Computed values

compound	symmetry	case	functional	result	measured
rutile O2Sn	P4_2/mnm, #136	P = 4 GPa	PBEsol	elastic stiffness constant C33 426.4 GPa; elastic stiffness constant C44 91.90 GPa; νH 0.321	O2Sn (P42/mnm) at ambient pressure: C33 449 GPa (single crystal, ultrasonic pulse superposition), C44 103.1 GPa (single crystal, 300 K), Poisson's ratio 0.291 (polycrystal, 293 K)
rhombohedral HNSr2	R-3m, #166	-	PBEsol	elastic stiffness constant C33 63.78 GPa; elastic stiffness constant C44 25.41 GPa; νH 0.213; aggregate compressional wave velocity VP 4.579 km s⁻¹; aggregate shear-wave velocity VS 2.766 km s⁻¹; Debye temperature (elastic) 340.1 K	-
MgLu	R-3m	-	PBEsol	elastic stiffness constant C33 114.3 GPa; elastic stiffness constant C44 23.65 GPa; νH 0.270; aggregate compressional wave velocity VP 3.515 km s⁻¹; aggregate shear-wave velocity VS 1.974 km s⁻¹; Debye temperature (elastic) 224.0 K	-
zircon-type LuO4P	-	-	PBEsol	elastic stiffness constant C33 381.4 GPa; elastic stiffness constant C44 81.58 GPa; νH 0.301; aggregate compressional wave velocity VP 6.234 km s⁻¹; aggregate shear-wave velocity VS 3.325 km s⁻¹; Debye temperature (elastic) 490.7 K	C33 382 GPa (Brillouin scattering), C44 84.6 GPa (Brillouin scattering), Poisson's ratio 0.31 (Hill average of elastic constants measured by Brillouin scattering), longitudinal speed of sound 6.396 km/s (single crystal, Hill average of earlier measured single-crystal elastic constants), transverse speed of sound 3.35 km/s (as a Hill average, from the elastic constants), Debye temperature 495 K (as a Hill average, from the elastic constants)